Simulation summary

MS2 predicts that In2MgSe4 in P-42m, no. 111 (remark: doubtful: it includes the strain energy of another functional's geometry) has an E_f of -0.79 eV atom⁻¹.
DFT (PBEsol) predicts that As3Ga2In2P in R3m, no. 160 has an E_f of -0.11 eV atom⁻¹.
optB88-vdW gives CaKO4RbSn in P2/m, no. 10 an E_f of -2.22 eV atom⁻¹.
DFT (PBEsol) predicts that AgCuZn4 in P4/mmm has an E_f of 0.12 eV atom⁻¹.
r2SCAN meta-GGA gives CuInSn in F-43m, no. 216 an E_f of -0.01 eV atom⁻¹.
rSCAN gives CaCu4In in F-43m, no. 216 (remark: doubtful: it includes the strain energy of another functional's geometry) an E_f of -0.18 eV atom⁻¹.
DFT (PBEsol) predicts that LuO4P in P4/nbm, no. 125 has an E_f of -2.93 eV atom⁻¹. Experiment gives LuO4P (I41/amd) a formation enthalpy of -1956 kJ/mol (powder, 298.15 K, oxide-melt solution calorimetry).
HSE06 hybrid DFT predicts that CaP2Sn in I-42d, no. 122 has an E_f of -0.55 eV atom⁻¹.
PET-OMat-S (machine-learned potential) predicts that Ag2B2S2SeTe in C2, no. 5 has an E_f of -0.10 eV atom⁻¹.
PET-OMAD-S+D3(BJ) (machine-learned potential) predicts that MgS3TeZn3 in P3m1, no. 156 has an E_f of -0.76 eV atom⁻¹.
MACE-MPA-0 (machine-learned potential) predicts that HgBiOS in C2 has an E_f of -0.69 eV atom⁻¹.
r2SCAN+D3(BJ) gives Pd2Si in Immm, no. 71 an E_f of -0.54 eV atom⁻¹. Measurements on Pd2Si (P-62m) find a formation enthalpy of -240.2 kJ/mol.